Comparing methods with experiment: volume

Rb2CrO4 (Pnma)
- experiment: 18.61 Å³/atom (diffraction)
- experiment: 18.45 Å³/atom (293 K, diffraction)
- calculated, r2SCAN: 18.51 Å³/atom
- calculated, r2SCAN+U: 18.52 Å³/atom
- calculated, r2SCAN+rVV10: 17.91 Å³/atom

C3H4O2N2 (C2/c)
- experiment: 9.05 Å³/atom (190 K, diffraction)
- calculated, r2SCAN+rVV10: 8.43 Å³/atom

beta-SrCN2
- experiment: 17.12 Å³/atom (293 K, diffraction)
- calculated, PBEsol: 16.92 Å³/atom
- calculated, LDA: 16.24 Å³/atom
- calculated, r2SCAN: 17.19 Å³/atom
- calculated, HSE06: 17.25 Å³/atom
- calculated, PBE: 17.53 Å³/atom

C6Cl2N2S4 (P21/c)
- experiment: 16.90 Å³/atom (293 K, diffraction)
- calculated, r2SCAN+D3(BJ)-ATM: 16.84 Å³/atom
- calculated, PET-OMat-S+D3(BJ) (machine-learned potential): 16.55 Å³/atom
- calculated, r2SCAN+D3(BJ): 16.64 Å³/atom
- calculated, PET-MAD-S 1.6+D3(BJ) (machine-learned potential): 16.46 Å³/atom
- calculated, HSE06+D3: 17.89 Å³/atom

Ga2Sn2S5 (Pna21)
- experiment: 23.33 Å³/atom (diffraction)
- calculated, PBE0: 24.43 Å³/atom
- calculated, LDA: 21.97 Å³/atom
- calculated, r2SCAN: 24.22 Å³/atom
- calculated, PBE: 24.99 Å³/atom
- calculated, OFR2: 23.24 Å³/atom

RbK2GdV2O8 (P-3m1)
- experiment: 17.03 Å³/atom (diffraction)
- calculated, r2SCAN: 16.93 Å³/atom
- calculated, r2SCAN+U: 16.93 Å³/atom

BaSb2B4O12 (C2/c)
- experiment: 11.77 Å³/atom (293 K, diffraction)
- calculated, r2SCAN: 11.81 Å³/atom

HgH10C6O2 (P21/c)
- experiment: 10.07 Å³/atom (173 K, diffraction)
- calculated, r2SCAN+rVV10: 9.4 Å³/atom

YbBi2O4Br (P4/mmm)
- experiment: 16.91 Å³/atom (diffraction)
- calculated, r2SCAN: 17.15 Å³/atom

β-Ag2Te (P21/c)
- experiment: 22.61 Å³/atom (diffraction)
- experiment: 22.56 Å³/atom (297 K, diffraction)
- experiment: 22.58 Å³/atom (295 K, diffraction)
- calculated, LDA: 21.03 Å³/atom
- calculated, r2SCAN: 23.05 Å³/atom
- calculated, PBE: 23.45 Å³/atom
- calculated, PET-MAD-S 1.6 (machine-learned potential): 23.12 Å³/atom
- calculated, HSE06: 23.36 Å³/atom

Ba(ClO4)2·3H2O (P63/m)
- experiment: 11.07 Å³/atom (diffraction)
- calculated, r2SCAN: 11 Å³/atom

ZnTeO3 (Pbca)
- experiment: 14.46 Å³/atom (diffraction)
- calculated, r2SCAN: 14.4 Å³/atom
- calculated, r2SCAN+rVV10: 14.04 Å³/atom

spinel CuTi2S4 (Fd-3m)
- experiment: 17.89 Å³/atom (293 K, diffraction)
- calculated, LDA: 16.68 Å³/atom
- calculated, PBEsol: 17.16 Å³/atom
- calculated, SevenNet-0 (machine-learned potential): 17.98 Å³/atom

alpha-Ce2S3
- experiment: 24.27 Å³/atom (diffraction)
- calculated, r2SCAN: 24.31 Å³/atom

RuO2 (P42/mnm)
- experiment: 10.45 Å³/atom (diffraction)
- experiment: 10.46 Å³/atom (diffraction)
- calculated, HSE06: 10.2 Å³/atom
- calculated, SCAN: 10.37 Å³/atom
- calculated, r2SCANh: 10.48 Å³/atom
- calculated, PBEsol: 10.29 Å³/atom
- calculated, PBE0: 10.44 Å³/atom

FePO4·2H2O (P21/c)
- experiment: 9.51 Å³/atom (diffraction)
- experiment: 9.36 Å³/atom (295 K, diffraction)
- calculated, r2SCAN+U: 9.48 Å³/atom